Simulation summary

Crystal, Symmetry, Case, Method, Remark, Result, experiment
tetragonal Ag2BeSiS4, I-4, "boron at the silicon position, 1 of 5 replaced", mBEEF, -, calculated largest energy gap near the Fermi level 2.942 eV; calculated occupied-unoccupied gap 0.000 eV, -
trigonal AlHgSCl, P3m1, -, r²SCAN+D3(BJ)-ATM, -, calculated largest energy gap near the Fermi level 1.677 eV; calculated occupied-unoccupied gap 1.677 eV, -
ZrS3, -, 2D sheet, SCAN, -, calculated largest energy gap near the Fermi level 1.549 eV; calculated occupied-unoccupied gap 1.549 eV, -
orthorhombic AgNCO, Cmcm, "chlorine at the oxygen position, doped with 12.5% chlorine", HISS, -, calculated largest energy gap near the Fermi level 3.168 eV; calculated occupied-unoccupied gap 0.617 eV; net spin magnetization integrated over the cell 1 μB; largest on-site spin moment 0.312 μB, undoped AgNCO (Cmcm): optical gap = 4.0 eV (optical)
TiMnO4, Cccm, "neutral Ti vacancy, 36-atom cell", HSE06, doubtful: the result may owe much to the strain of another method's geometry, calculated largest energy gap near the Fermi level 1.297 eV; calculated occupied-unoccupied gap 1.265 eV, -
monoclinic Al5InAs5Sb, Pm, -, mBEEF, -, calculated largest energy gap near the Fermi level 1.307 eV; calculated occupied-unoccupied gap 1.307 eV, -
trigonal Cd6STe5, P3m1, "arsenic at the tellurium position (site 1 of 5), 1 of 15 replaced", HSE06, doubtful, calculated largest energy gap near the Fermi level 0.993 eV, -
orthorhombic AlB2P3, Pmm2, "gallium at the aluminum position, 1 of 8 replaced", HSE06, doubtful: the cell isn't fully relaxed, calculated largest energy gap near the Fermi level 1.108 eV; calculated occupied-unoccupied gap 1.108 eV, -
monoclinic Cd5B3O9Cl, Cm, "neutral vacant oxygen site (site 3 of 5), supercell size: 36 atoms", GW (G0W0 from r²SCAN), -, calculated largest energy gap near the Fermi level 3.074 eV; calculated occupied-unoccupied gap 3.074 eV, -
In2Al5As6Sb, Cm, -, HSE06, -, calculated largest energy gap near the Fermi level 1.676 eV; calculated occupied-unoccupied gap 1.676 eV, -
monoclinic ZrSrGe2O7, C2, "antimony at the germanium position, 1 of 6 replaced", LC-ωPBE, doubtful, calculated largest energy gap near the Fermi level 7.052 eV, -
AgAuCl4, -, "Pb substituting for Ag in a sheet, 1 in 6", HSE06, -, calculated largest energy gap near the Fermi level 2.003 eV; calculated occupied-unoccupied gap 0.000 eV, -
trigonal MgCa2O3, P-3m1, "arsenic at the oxygen position (next to 3 Ca and 3 Mg), 1 of 12 replaced", LDA, -, calculated largest energy gap near the Fermi level 2.247 eV; calculated occupied-unoccupied gap 0.000 eV, -
orthorhombic CoPSe, Pca21, "sulfur at the phosphorus position, 1 of 8 replaced", PBEsol, -, calculated largest energy gap near the Fermi level 0.648 eV; calculated occupied-unoccupied gap 0.000 eV, -
orthorhombic InSc2YN4, Cmmm, "neutral oxygen at an interstitial site, supercell size: 32 atoms", r²SCAN+rVV10, -, calculated largest energy gap near the Fermi level 1.286 eV; calculated occupied-unoccupied gap 1.286 eV, -
wurtzite CdSe, P63mc, "Hg substituting for Cd, 1 in 18", TM, -, calculated largest energy gap near the Fermi level 0.729 eV; calculated occupied-unoccupied gap 0.729 eV, undoped CdSe (P63mc): band gap = 1.8 eV (295 K)